compound; symmetry; case; measured; method; remark; result
Nb3VSi2Sn2; No. 187; -; -; PET-OMat-S (machine-learned potential); without LO-TO splitting; highest zone-center phonon 429 cm⁻¹
C14H14N4O4; No. 2; pressure: 2 GPa; C14H14N4O4 (P-1) at ambient pressure: volume = 9.93 Å³/atom (298 K, diffraction); PET-MAD-S 1.6+D3(BJ) (machine-learned potential); -; volume 8.2 Å³ per atom
V3Ru3Ga2; R3m; -; -; PBEsol; -; formation energy -0.37 eV per atom
ScTi3P2; No. 107; -; -; r²SCAN; -; "density 4.440 g/cm³; mean distance to the nearest neighbour 2.610 Å; lattice constant a 3.650 Å; lattice constant c 14.06 Å; mean distance from the Sc site to its 5 nearest neighbours 2.656 Å"
AlYAg2; No. 225; -; -; r²SCAN; -; volume 19.6 Å³ per atom
Ir2NiCu2Al5; No. 8; under biaxial strain of -1.5% in the (010) plane; -; PBEsol; -; volume 13.8 Å³ per atom
Sn2ZrS4Te2; P-3m1; at 4 GPa; -; HSE06; -; calculated band gap 0.00 eV
Co7Ag; No. 42; -; -; r²SCAN; -; magnetic moment 1.56 μB per atom
Cr2Ir2Co2GaSi; No. 115; -; -; PBEsol; -; "density of states within about 0.2 eV of the Fermi level 0.559 states/eV per atom; spin polarisation near the Fermi level 98.07 %; largest spin moment on one atom 2.381 μB; orbital moment of the most magnetic element 0.038 μB; shear modulus (Hill average) 75.91 GPa; Young's modulus (Hill average) 206.6 GPa"
Al8SiCN4S2; No. 38; -4.5% [100] uniaxial strain, lateral dimensions fixed; -; r²SCAN; -; "density of states within about 0.4 eV of the Fermi level 0.100 states/eV per atom; uniaxial stress, positive in tension -11.15 GPa"
Hf5Ga2Si3; No. 166; -; -; MACE-MPA-0 (machine-learned potential); without LO-TO splitting; highest zone-center phonon 344 cm⁻¹
CoIn2; Fm-3m; -; -; AM05; -; formation energy 0.08 eV per atom